DFT results

chromium molybdenum oxide (Cr3MoO12) in Pmm2 | PBEsol | atomic volume 14 A^3/atom
Ga2AlBN4 in P3m1 | GW (G0W0 from PBE) | theoretical energy band gap 4.4 eV
Zr2N2O in P2_1/m, initial structure: P21/m | WC | theoretical energy band gap 1.0 eV
wurtzite InN in P63mc | MACE-MPA-0+D3(BJ) (machine-learned potential) | stiffness matrix element C44 48.44 GPa | Hill-averaged Poisson ratio 0.313 | empirically estimated Vickers hardness 7.752 GPa | longitudinal sound speed in the polycrystalline material 5.284 km/s | polycrystalline transverse sound velocity 2.755 km/s | θD from the mean sound velocity 365.6 K [measured: Vickers hardness 11.2 GPa, Debye temperature 660 K (wurtzite, calorimetric, calorimetry); InN (P63mc): C44 55 GPa (film, grazing-incidence inelastic x-ray scattering)]
Al3As2Sb in Cm | PBE+D4 | atomic volume 25 A^3/atom
ordered SnS0.5Se0.5, freestanding sheet | r²SCAN (remark: doubtful: the k-points may have missed a band edge, or a crossing of bands) | theoretical energy band gap 1.4 eV
GaAlBN3 in P3m1 | PBE | hole effective mass mh* harmonically averaged over directions 0.633 mₑ
AgFeC2O6 in R-3 | PBE (remark: not the ground state; without LO-TO splitting) | highest phonon wavenumber at q = 0 (without LO–TO splitting) 1324 cm⁻¹
ZnCu2 intermetallic in I4/mmm, +2% biaxial strain in (001), no Poisson relaxation | PET-MAD-S 1.6 (machine-learned potential) (remark: without LO-TO splitting) | highest phonon wavenumber at q = 0 (without LO–TO splitting) 185 cm⁻¹
Cd2PtZn intermetallic in P4/mmm, (001) in-plane biaxial strain of -2.4% | PBEsol | lattice parameter a 3.402 Å | c 5.835 Å | mass density 11.94 g/cc | avg. NN distance rNN 2.811 Å | minimum first-shell coordination distance d_min of Pt 2.809 Å | largest Pt–ligand distance in the first coordination shell 2.917 Å
copper silver oxide (CuAgO) in F-43m | LDA (remark: doubtful) | electronic DOS in a window of about ±0.2 eV centered on the Fermi energy 0.814 states/eV per atom
Mn2IrPd intermetallic in P4/mmm | PBE | ΔHf -0.2 eV atom⁻¹
Si2CO2 in I-4m2 | PBE+D3(BJ) (remark: without LO-TO splitting) | highest phonon wavenumber at q = 0 (without LO–TO splitting) 955 cm⁻¹
Ti4MoC5 in R-3m, +1.5% uniaxial strain along [0001] | PBE | average lateral strain -0.325 %
strontium lead titanium oxide (SrPbTi2O6) in Fm-3m | HSEsol | theoretical energy band gap 3.1 eV [measured: Pb0.5Sr0.5TiO3 (alloy): optical gap 3.55 eV (film)]
GeSn2N4 in P2_1/m | optB88-vdW (remark: doubtful) | hole effective mass mh* harmonically averaged over directions 3.635 mₑ